First-principles data

[PBEsol] tantalum phosphide in Cmcm, no. 63, +2% biaxial strain in the (001) plane: calculated energy gap = 0.00 eV; vs experiment: unstrained TaP (I41md): band gap 0 eV (metallic, no gap)
[HSE06] rutile NiF2 in P42/mnm (remark: not the ground state): directional harmonic mean hole mass ⟨1/mh*⟩⁻¹ = 4.076 m0, largest local magnetic moment (spin contribution) = 1.812 μB; vs experiment: ordered moment 2 μB (rutile, for Ni)
[HSE06] AlIn2N2As in P3m1, no. 156, -2% biaxial strain in the (0001) plane: calculated energy gap = 0.00 eV
[PET-MAD-S 1.6 (machine-learned potential)] rhodium diantimonide in P2_1/c, no. 14, -2.4% uniaxial strain along [100]: volume per atom = 22.0 Å^3/atom; vs experiment: unstrained RhSb2 (P21/c): volume 21.58 Å³/atom (diffraction)
[r²SCAN] CoMo2B2 in Immm, no. 71: mean density of states in a window of roughly ±0.2 eV centred on EF = 0.520 states/eV per atom
[PET-OMat-S (machine-learned potential)] Al3Mn4Ti2 in P-3m1, no. 164: Voigt–Reuss–Hill shear modulus = 74.87 GPa, VRH Young's modulus = 191.9 GPa, C11 = 256.9 GPa, C12 = 100.6 GPa, C13 = 74.52 GPa, C33 = 304.1 GPa
[LDA] C28H12F4N4O2S2 in P-1, no. 2 (remark: doubtful: the gap is so narrow that the bands may be inverted): electron effective mass m* = 2.12 m0
[LDA] AgPt2 in Cmcm, no. 63: mean density of states in a window of roughly ±0.4 eV centred on EF = 1.068 states/eV per atom
[r²SCAN] SnSeTe in C2/m, no. 12 (remark: doubtful: the average over energy may be far from the value at the Fermi level itself, and can even change the other way): mean density of states in a window of roughly ±0.2 eV centred on EF = 0.371 states/eV per atom
[PET-OMAD-S (machine-learned potential)] ZrTa3Al2 in Fmm2 (remark: without LO-TO splitting): highest Γ-point phonon frequency = 438 1/cm
[CHGNet 0.3.0 (machine-learned potential)] GaAlCo6 in P4/mmm, no. 123, -0.75% biaxial strain in the (110) plane (remark: doubtful: it relaxed to a cell whose proportions differ from the given one's by over 8%): ΔE vs. the undeformed cell = 1.148 meV per atom, average of the two in-plane principal stresses (tension taken as positive) = -2.177 GPa
[r2SCAN+D3(BJ)-ATM] C4H10N2O4 in P2_12_12_1, no. 19, -1.5% biaxial strain in the (001) plane, other dimensions held: directional harmonic mean hole mass ⟨1/mh*⟩⁻¹ = 3.892 m0, ΔE vs. the undeformed cell = 0.800 meV per atom, average of the two in-plane principal stresses (tension taken as positive) = -1.148 GPa
[MACE-MPA-0 (machine-learned potential)] SnMnTl4F12 in R-3m, no. 166, +1% biaxial strain in the (0001) plane: volume per atom = 20.0 Å^3/atom
[LDA] η-Sn4Au in Ccce, no. 68, +1% uniaxial strain along [010]: volume per atom = 24.7 Å^3/atom; vs experiment: unstrained Sn4Au (Aea2): volume 24.84 Å³/atom (diffraction)
[optB88-vdW] Al5Ga2Sb7 in R3m, no. 160: calculated direct band gap = 0.613 eV
[r2SCAN+rVV10] Pb4Mg2I11Br in Pm, no. 6: bulk elastic modulus = 15 GPa
[MACE-MPA-0 (machine-learned potential)] Pd9Ni7 in I4/mmm, no. 139: volume per atom = 13.6 Å^3/atom
[TASK] SrMgO4 in C2, +1% biaxial strain in the (100) plane: median optical transition energy = 11.76 eV
[WC] AuPt2Sr6 in P-31m, no. 162, +2.4% biaxial strain in the (0001) plane (remark: doubtful: the k-mesh, or the interpolation on it, may be too coarse): mean density of states in a window of roughly ±0.2 eV centred on EF = 0.549 states/eV per atom
[PET-OMat-S (machine-learned potential)] Mg3IrAu2 in P4/mmm: Voigt–Reuss–Hill shear modulus = 42.86 GPa, VRH Young's modulus = 111.6 GPa, C11 = 140.5 GPa, C12 = 73.21 GPa, C13 = 77.39 GPa, C33 = 113.2 GPa
[PET-OMat-S (machine-learned potential)] Sn2Ti3Zr3Si in P-62m, no. 189 (remark: without LO-TO splitting): highest Γ-point phonon frequency = 421 1/cm
[PBEsol] ZnPdPr2O6 in R-3, no. 148: volume per atom = 11.9 Å^3/atom
[BEEF-vdW] W2MoCrN4 in P-6: mean density of states in a window of roughly ±0.4 eV centred on EF = 0.530 states/eV per atom, spin polarization around the Fermi energy = 26.80 %, largest local magnetic moment (spin contribution) = 1.181 μB
[CHGNet 0.3.0 (machine-learned potential)] MnFe3Ni12 in P4/mmm, +1% uniaxial strain along [110]: volume per atom = 11.0 Å^3/atom